Simulation summary

CaLa2Zn3 (P4/mmm) / DFT-PBEsol / volume 25 Å³ per atom
Hf2TiCu3Ga3 (Amm2) / r²SCAN+SOC / volume 15 Å³ per atom
B₂FeOs₂Zr (Cmmm) / DFT-PBEsol / volume 12 Å³ per atom
hexagonal SrNiO3 (P63/mmc) / HISS+SOC / volume 12 Å³ per atom
AgAu₃Ta₆ (Amm2) / EAM (force field) (remark: doubtful: it relaxed to a cell whose proportions differ from the given one's by over 8%) / volume 18 Å³ per atom
ordered HfAl₀.₅Ga₂.₅ (Cmmm) / DFT-r2SCAN / volume 17 Å³ per atom
Hf₃P (Cmcm) / PET-MAD-S 1.6 (machine-learned potential) / volume 19 Å³ per atom
GaPRb (C2/m) / SevenNet-l3i5 (machine-learned potential) / volume 27 Å³ per atom
cobalt phosphosulfide (Pmn2₁) / DFT-PBEsol / volume 13 Å³ per atom
CuK₂NbS₄ (Fddd) / DFT-r2SCAN / volume 27 Å³ per atom; vs lab value: volume = 26.50 Å³/atom (diffraction)
In2ScPd3 (P4/mmm) / DFT-r2SCAN / volume 18 Å³ per atom
ordered Cd₀.₂₅Hg₀.₂₅Zn₀.₅SnSb₂ (C2) / DFT-PBEsol / volume 33 Å³ per atom